First-principles data

When ZnTe (P63/mmc) is calculated with DFT-PBEsol, the average volume per atom is 23 Å3/atom. Measurements on ZnTe (F-43m) find a volume of 28.08 Å³/atom (diffraction).
When orthorhombic FeMg3Si2O8 (#26) is calculated with PBE+U, the average volume per atom is 11 Å3/atom.
We ran PET-MAD-S 1.6 (machine-learned potential) on Cr3B4 (Immm) (+4.5% biaxial strain in the (100) plane) and found that its average volume per atom is 8 Å3/atom. As measured, unstrained Cr3B4 (Immm) has a volume of 8.20 Å³/atom (diffraction).
When tetragonal ordered Sn1.5Ge0.5C (#119) is calculated with PET-OMAD-S (machine-learned potential), the average volume per atom is 20 Å3/atom.